Compound  Symmetry  Case  Theory  Result  lab value
monoclinic Na4MoO5  P21/c  temperature: 300  DFT-r2SCAN  r2SCAN BTE lattice thermal conductivity along c at 300 K 2.36 W/m·K  -
Cs3Al3Ti4SiO16  P-42m  -  DFT-r2SCAN  modulus of elasticity in shear 28 GPa; E-modulus 76 GPa  -
MgAl2GeAs4  I-4  -  DFT-r2SCAN  total magnetic moment per atom 0.0 μB per atom  -
cubic LiErHg2  Fm-3m  -  DFT-r2SCAN  formation enthalpy -0.5 eV/atom  -
monoclinic LiSbO2  P21/c  gap: G0W0  the Bethe-Salpeter equation (on r2SCAN's bands)  BSE-calculated electron–hole binding energy of the lowest-lying spin-singlet exciton 0.533 eV; energy of the first bright exciton relative to the lowest singlet exciton 0.000 meV; energy difference ΔE between the first non-dark singlet state and the lowest singlet state 0.000 meV; total oscillator strength density of the lowest-lying bright exciton 2.77 per nm³; oscillator strength of the first bright exciton along its strongest polarization direction 8.3 per nm³; exciton singlet–triplet splitting 385.4 meV  -
Zr3In  Pm-3m  -  r2SCAN+rVV10  formation enthalpy -0.3 eV/atom  -
La3Co8  Im-3m  -  a learned potential, at 300 K with vibrations, on a structure that the potential relaxed and DFT didn't  V(300 K) from an ML potential including phonons 16.52 Å^3/atom  -
Ag2Sn2Si3P6  I-42m  -  DFT-r2SCAN  modulus of elasticity in shear 37 GPa; E-modulus 92 GPa  -
modified-fluorite RuO2  -  -  DFT-r2SCAN  V/N 9 Å^3/atom  RuO2 (P42/mnm): volume = 10.46 Å³/atom (diffraction)
(001)-oriented tetragonal Sc4TaN5 surface  I4/m  -  DFT-r2SCAN  surface energy γ 1.4 J/m²  -
GaWN3  Cc  -  DFT-r2SCAN  volumetric mass density 5.90 g/cc; energy above the convex hull of competing phases 228 meV/atom; E_coh 5.34 eV/atom  -
tetragonal ordered BeSe0.8S0.2  P-4m2  -  r2SCAN+rVV10  modulus of elasticity in shear 59 GPa; E-modulus 144 GPa  -
rhombohedral Pt4Ge3Sb2Te3  R3  temperature: 300, bands: hse06, carriers: holes, doping: 19  r2SCAN's bands fitted to HSE06's (with spin-orbit coupling)  energy gap Eg of the band structure used, at the HSE06+SOC level 0.40 eV  -
cubic Sr2AlWO6  Fm-3m  -  r2SCAN+rVV10  V/N 12 Å^3/atom  -
trigonal BaCu2GeSe4  P3121  -  r2SCAN+rVV10  B0 54 GPa  -
monoclinic Cs9Sc(BO3)4  C2  -  DFT-r2SCAN  modulus of elasticity in shear 7 GPa; E-modulus 19 GPa  -
AlAsO4  P2/c  -  DFT-r2SCAN  volumetric mass density 5.22 g/cc; energy above the convex hull of competing phases 34 meV/atom; E_coh 5.11 eV/atom  AlAsO4 (alarsite, P3121): density = 3.32 g/cm³
ThCu5Sn  Pnma  (101) surface  r2SCAN+rVV10  surface energy γ 1.7 J/m²  -
monoclinic Na2BiSbSe4  P21/c  -  G₀W₀@r2SCAN (with r2SCAN's spin-orbit coupling added)  calculated direct QP gap (G₀W₀+SOC) 1.51 eV; calculated offset of the smallest direct gap above the band gap in G0W0 with SOC 0.10 eV  -
orthorhombic GeSb2O5  Cmc21  -  PBE0  formation enthalpy -1.4 eV/atom  -
CaBi3O7  Pnma  -  r2SCAN, from the optical spectrum  free-carrier plasma energy 1.52 eV  -
(11-22)-oriented hexagonal ScB3 surface  P6/mmm  -  DFT-r2SCAN  surface energy γ 1.5 J/m²  -
monoclinic RuRh3Be16Al4  Pm  -  DFT-r2SCAN  volumetric mass density 4.85 g/cc; energy above the convex hull of competing phases -7 meV/atom; E_coh 4.62 eV/atom; density of states at the Fermi level 0.12 per eV per atom  -
orthorhombic AuGaS2  Fdd2  -  r2SCANh  calculated min. direct gap 2.98 eV; volumetric mass density 6.24 g/cc  -